Calculated properties

Compound	Symmetry	Case	Method	Remark	Result	measured
MgZrTa₂O₈	P2, monoclinic	neutral Mg on the Ta site (Mg_Ta) (site 2 of 2), calculated in a cell of 24 atoms	HSE06 hybrid DFT	-	calculated widest DOS gap near the Fermi level EF 3.245 eV; calculated energy gap between occupied and unoccupied states 1.747 eV; total spin moment per cell 1.001 Bohr magnetons; maximum site-projected spin moment 0.716 Bohr magnetons	-
MgSnSi₂O₇	C2, monoclinic	-	PBEsol0	-	calculated widest DOS gap near the Fermi level EF 6.151 eV; calculated energy gap between occupied and unoccupied states 6.151 eV	-
Sr2SnO4	Cmce	Br substituting for O (4-fold site), 1 in 16	DFT (PBEsol)	-	calculated widest DOS gap near the Fermi level EF 1.776 eV; calculated energy gap between occupied and unoccupied states 0.000 eV	undoped Sr2SnO4 (Cmce): optical gap 4.6 eV (roughly, at an unstated temperature, by optical absorption)
Ca₃Al₃Si₂TaO₁₄	P321, trigonal	neutral O monovacancy (V_O) (next to 1 Al and 1 Si), calculated in a cell of 46 atoms	vdW-DF-cx	-	calculated widest DOS gap near the Fermi level EF 3.479 eV; calculated energy gap between occupied and unoccupied states 3.479 eV	-
KLiZnTe2	I-4m2	-	DFT (PBEsol)	-	calculated widest DOS gap near the Fermi level EF 1.529 eV; calculated energy gap between occupied and unoccupied states 1.529 eV	-
Ga₅AlP₃As₃	P3m1, trigonal	Sn incorporated on the Ga sublattice (Sn_Ga) (site 1 of 5), site fraction 1/15	HSE06 hybrid DFT	-	calculated widest DOS gap near the Fermi level EF 1.620 eV; calculated energy gap between occupied and unoccupied states 0.000 eV	-
wurtzite-stannite Cu₂HgGeS₄	-	-	r2SCAN+SOC	-	calculated widest DOS gap near the Fermi level EF 0.344 eV; calculated energy gap between occupied and unoccupied states 0.344 eV	band gap 1.6 eV (high-temperature orthorhombic)
ordered Hg₀.₂₅Zn₀.₇₅S₀.₆₂₅Se₀.₃₇₅	R3m, rhombohedral	neutral S monovacancy (V_S) (site 1 of 5), calculated in a cell of 48 atoms	HSE06 hybrid DFT	-	calculated widest DOS gap near the Fermi level EF 0.792 eV; calculated energy gap between occupied and unoccupied states 0.792 eV	-
YSc4AlN6	Pm	-	DD-RSH-CAM	-	calculated widest DOS gap near the Fermi level EF 1.410 eV; calculated energy gap between occupied and unoccupied states 1.410 eV	-
Y₃CuSiS₇	P6₃, hexagonal	-	r2SCAN meta-GGA	-	calculated widest DOS gap near the Fermi level EF 2.060 eV; calculated energy gap between occupied and unoccupied states 2.060 eV	-
InGaAl2P4	Amm2	-	DD-r2SCANH	-	calculated widest DOS gap near the Fermi level EF 2.323 eV; calculated energy gap between occupied and unoccupied states 2.323 eV	-
Cs₃GeF₇	P4/mbm, tetragonal	-	DD-RSH-CAM	-	calculated widest DOS gap near the Fermi level EF 10.86 eV; calculated energy gap between occupied and unoccupied states 10.86 eV	-
titanite-type CaGe₂O₅	C2/c, monoclinic	-	DD-RSH-CAM	-	calculated widest DOS gap near the Fermi level EF 6.491 eV; calculated energy gap between occupied and unoccupied states 6.491 eV	-
ordered Mg₀.₂₅Cd₀.₇₅Te	Amm2, orthorhombic	-	DD-RSH-CAM	-	calculated widest DOS gap near the Fermi level EF 2.160 eV; calculated energy gap between occupied and unoccupied states 2.160 eV	-
ordered Ga₀.₅Al₀.₅As₀.₂₅Sb₀.₇₅	C2, monoclinic	P incorporated on the As sublattice (P_As), site fraction 1/4	evGW0@r2SCAN	-	calculated widest DOS gap near the Fermi level EF 1.245 eV; calculated energy gap between occupied and unoccupied states 1.245 eV	-
copper germanate (CuGeO₃)	-	neutral Cu monovacancy (V_Cu) in a sheet, calculated in a cell of 30 atoms	HSE06 hybrid DFT	not the ground state; doubtful	calculated widest DOS gap near the Fermi level EF 1.913 eV	-
InGa4AsSb4	Cm	neutral As-on-Sb antisite (site 3 of 4), 30-atom cell	PBEsol0	doubtful: the k-mesh, or the interpolation on it, may be too coarse	calculated widest DOS gap near the Fermi level EF 0.621 eV; calculated energy gap between occupied and unoccupied states 0.621 eV	-
Cd7HgS6Se2	P3m1	Br substituting for Se (next to 4 Cd), 1 in 6	HSE06 hybrid DFT	doubtful	calculated widest DOS gap near the Fermi level EF 0.529 eV	-
ordered Hg₀.₁₂₅Zn₀.₈₇₅S	Cm, monoclinic	neutral Zn monovacancy (V_Zn) (site 4 of 7), calculated in a cell of 32 atoms	HSE06 hybrid DFT	doubtful: the run may have ended in a false, metastable or unconverged electronic or spin state	calculated widest DOS gap near the Fermi level EF 2.236 eV; calculated energy gap between occupied and unoccupied states 0.000 eV	-
strontium gallate (SrGa₂O₄)	Ama2, orthorhombic	neutral interstitial O (Oᵢ), calculated in a cell of 42 atoms	HISS	-	calculated widest DOS gap near the Fermi level EF 3.626 eV; calculated energy gap between occupied and unoccupied states 3.626 eV; total spin moment per cell 2 Bohr magnetons; maximum site-projected spin moment 1.468 Bohr magnetons	undoped SrGa2O4 (phase not stated): optical gap 4.7 eV (optical absorption)
ordered In₀.₅Al₀.₅P₀.₆₂₅Sb₀.₃₇₅	Pm, monoclinic	neutral P on the Sb site (P_Sb) (next to 1 Al and 3 In), calculated in a cell of 64 atoms	HSE06 hybrid DFT	-	calculated widest DOS gap near the Fermi level EF 0.968 eV; calculated energy gap between occupied and unoccupied states 0.968 eV	-
Lu₂V₂SeO₇	P1, triclinic	widely separated impurity pair	DFT (PBEsol)	doubtful: this method may have relaxed the cell to another structure than the given one	calculated widest DOS gap near the Fermi level EF 1.003 eV; calculated energy gap between occupied and unoccupied states 1.003 eV	-
SrSnGeO₅	C2/c, monoclinic	-	r2SCAN+rVV10	-	calculated widest DOS gap near the Fermi level EF 3.331 eV; calculated energy gap between occupied and unoccupied states 3.331 eV	-
ordered CuGa₀.₅Al₀.₅Te₂	I4̄2m, tetragonal	Cd incorporated on the Cu sublattice (Cd_Cu), site fraction 1/8	r2SCAN+rVV10	-	calculated widest DOS gap near the Fermi level EF 0.458 eV; calculated energy gap between occupied and unoccupied states 0.000 eV	CuGa0.5Al0.5Te2 (alloy, I-42d): band gap 1.65 eV (film, optical absorption)
cotunnite HfO2	Pnma	-	HSE06 hybrid DFT	-	calculated widest DOS gap near the Fermi level EF 4.912 eV; calculated energy gap between occupied and unoccupied states 4.912 eV	HfO2 (phase not stated): band gap 5.8 eV (approximate)
Ti₂Si₃C₅	Imm2, orthorhombic	Ge incorporated on the C sublattice (Ge_C) (next to 4 Si), site fraction 1/25	vdW-DF3-opt1	-	calculated widest DOS gap near the Fermi level EF 0.359 eV; calculated energy gap between occupied and unoccupied states 0.359 eV	-
2H beta-CuCNS	-	Sc incorporated on the Cu sublattice (Sc_Cu), site fraction 1/8	HSE06 hybrid DFT	-	calculated widest DOS gap near the Fermi level EF 2.088 eV; calculated energy gap between occupied and unoccupied states 0.519 eV; total spin moment per cell 2 Bohr magnetons; maximum site-projected spin moment 0.882 Bohr magnetons	undoped CuCNS (P63mc): band gap 3.6 eV
Ag2Bi2O2SSe	P4mm	P substituting for S, 1 in 4	HSE06+D3(BJ)	-	calculated widest DOS gap near the Fermi level EF 0.725 eV; calculated energy gap between occupied and unoccupied states 0.000 eV; maximum site-projected spin moment 0.369 Bohr magnetons	-
Mg₄HfSnO₈	F4̄3m, cubic	-	DFT-LDA	-	calculated widest DOS gap near the Fermi level EF 2.693 eV; calculated energy gap between occupied and unoccupied states 2.693 eV	-
CaPb4S5	I4/m	neutral Ca-on-Pb antisite, 40-atom cell	HSE06 hybrid DFT	-	calculated widest DOS gap near the Fermi level EF 1.794 eV; calculated energy gap between occupied and unoccupied states 1.794 eV	-
ordered Cd₀.₆Hg₀.₄S₀.₂Te₀.₈	R3m, rhombohedral	-	HSE06 hybrid DFT	-	calculated widest DOS gap near the Fermi level EF 0.606 eV; calculated energy gap between occupied and unoccupied states 0.606 eV	-
CsAcS₂	R3̄m, rhombohedral	As incorporated on the S sublattice (As_S), site fraction 1/14	HSE06 hybrid DFT	-	calculated widest DOS gap near the Fermi level EF 1.386 eV; calculated energy gap between occupied and unoccupied states 1.067 eV; total spin moment per cell 1 Bohr magnetons; maximum site-projected spin moment 0.636 Bohr magnetons	-